Simulation summary

Bi1 Sb3 Te6 (R3m) was studied in PET-OMat-S+D3(BJ) (machine-learned potential), where its formation enthalpy equals -0.15 eV/atom.
Within PET-MAD-S 1.6 (machine-learned potential), Ag1 Au2 (Cmcm) is found to have a cell volume per atom of 17.7 Å^3/atom.
Ag3 Co1 (Pmm2) (+3% strain along [100], no Poisson relaxation) was studied in EAM (force field), where its E_strain equals 7.506 meV per atom and its uniaxial stress σ (positive in tension) equals 4.790 GPa.
Within rev-vdW-DF2, As1 Ca1 I1 Sr1 (Pmm2) is found to have a conduction-band effective mass of 0.25 m_e.
ordered AgTa0.5Nb0.5O3 (R-3) was studied in MACE-MPA-0+D3(BJ) (machine-learned potential), where its lowest optical-branch frequency at the BZ center (negative for an imaginary mode) equals -93.83 cm^-1.
GdFe6Ge5Si (Cmcm) was studied in PBE+U, where its cell volume per atom equals 14.1 Å^3/atom.
Within r2SCAN, As3N5 (Imm2) (-1.2% biaxial strain in the (100) plane) is found to have a reciprocal of the direction-averaged inverse hole effective mass of 1.406 m_e, an E_strain of 2.249 meV per atom and a mean biaxial stress (tension positive) of -2.261 GPa.
Within PBEsol, A15 Ta3Au (Pm-3n) (-3% biaxial strain in the (110) plane) is found to have a DOS near EF (about ±0.2 eV) of 1.252 states/eV per atom and a mean biaxial stress (tension positive) of -10.46 GPa.
Within PBEsol, ordered Ga2P0.5Sb0.5Bi (I-42m) (ε_[001] = +4.5%, uniaxial) is found to have a cell volume per atom of 28.0 Å^3/atom.
A sheet of In2SeS (+1.2% biaxial strain in its plane) was studied in HSE06@PBE, where its calculated Eg^dir equals 2.214 eV.
Within PBE, copper(II) oxide (CuO) (R-3m) (cell parameters taken from NiO) is found to have a DOS near EF (about ±0.4 eV) of 0.734 states/eV per atom.
TiVGa5 (Pmc21) (-1% biaxial strain in the (010) plane) was studied in r2SCAN, where its lattice parameter along the a axis equals 2.695 Å, its cell parameter along the b axis equals 9.038 Å, its c equals 8.910 Å, its calculated density equals 6.848 g cm⁻³, its mean nearest-neighbour (NN) spacing equals 2.656 Å and its minimum first-shell distance around V equals 2.628 Å.
Se4 V1 Zr1 (Pc) (under biaxial strain of +1.6% in the (001) plane) was studied in HSEsol, where its calculated VBM–CBM gap equals 0.00 eV.
Within PBE, V4NbN5 (R-3m) (remark: doubtful: it includes the strain energy of another functional's geometry) is found to have a formation enthalpy of -0.94 eV/atom.
ordered In0.75Ga0.25Se0.75S0.25 (P3m1) was studied in LDA (remark: doubtful: it includes the strain energy of another functional's geometry), where its formation enthalpy equals -0.51 eV/atom.
ordered Zr0.5Ti0.5O2 (P21) (ε_[010] = -1.5%, uniaxial) was studied in PET-OMat-S (machine-learned potential), where its E_strain equals 1.889 meV per atom and its uniaxial stress σ (positive in tension) equals -3.677 GPa.
Within optB86b-vdW+U, Ba2 Cd1 Mn1 O4 (P4/mmm) (under biaxial strain of +2.4% in the (001) plane) is found to have a magnetic moment of 0.00 Bohr magnetons per atom.
Within PBEsol, In2HfSiO7 (Cm) is found to have a calculated VBM–CBM gap of 2.72 eV.
A free-standing 2D crystal of Bi2 Cd1 S6 Sn1 was studied in optB88-vdW (remark: doubtful), where its E_vac − E_CBM equals 5.79 eV.
Within BLYP, Ca1 Os1 S3 (Pm-3m) is found to have a magnetic moment of 0.42 Bohr magnetons per atom.
Within PBEsol, C4 Hf3 Nb3 (P3m1) is found to have a cell volume per atom of 13.9 Å^3/atom.
Li1 Na2 O4 Sb1 (P-6m2) (under biaxial strain of +1% in the (0001) plane) was studied in PBE, where its cell volume per atom equals 13.7 Å^3/atom.
Within MACE-MPA-0 (machine-learned potential), ordered PbHf0.5Ti0.5O3 (P4/mmm) is found to have a lowest optical-branch frequency at the BZ center (negative for an imaginary mode) of -200.6 cm^-1.
Within PBE+D3, ordered Mg0.5Zn0.5SnO3 (R3) (under biaxial strain of +2.4% in the (0001) plane) is found to have a reciprocal of the direction-averaged inverse hole effective mass of 2.081 m_e, an E_strain of 13.47 meV per atom and a mean biaxial stress (tension positive) of 7.363 GPa.
A free-standing 2D crystal of Nb1 S1 Se1 (in-plane εxx = εyy = +1.5%) was studied in PBE, where its lowest optical-branch frequency at the BZ center (negative for an imaginary mode) equals 147.5 cm^-1.
Within PBE, indium sulphide (In2S3) (Cc) is found to have a calculated VBM–CBM gap of 1.64 eV. When In2S3 (I41/amd) is measured, the band gap is 2.12 eV (powder, optical characterisation).
ordered Hg0.375Zn0.625S (P3m1) (under biaxial strain of +2% in the (0001) plane) was studied in PBE, where its strain component in the direction normal to (0001) equals -1.317 %.
Pt2Zn3 (P63/mmc) was studied in LDA (remark: doubtful), where its DOS near EF (about ±0.2 eV) equals 0.327 states/eV per atom.
HgGeO3 (C2/m) was studied in PBEsol, where its cell volume per atom equals 12.2 Å^3/atom.
zinc chromite (ZnCr2O4) (I41/amd) was studied in r2SCAN (remark: doubtful: it includes the strain energy of another functional's geometry), where its formation enthalpy equals -2.28 eV/atom. As measured, ZnCr2O4 (Fd-3m) has a formation enthalpy of -1550 kJ/mol (298 K, thermochemical tables).
Within r2SCAN, trirutile lithium hexafluorotitanate is found to have a cell volume per atom of 10.5 Å^3/atom. As measured, Li2TiF6 (P42/mnm) has a volume of 10.64 Å³/atom (diffraction).
A free-standing 2D crystal of molybdenum(IV) telluride (MoTe2) (in-plane εxx = εyy = +3%) was studied in r2SCAN, where its E_strain equals 23.55 meV per atom and its mean normal membrane stress (tension positive) equals 3.178 N/m.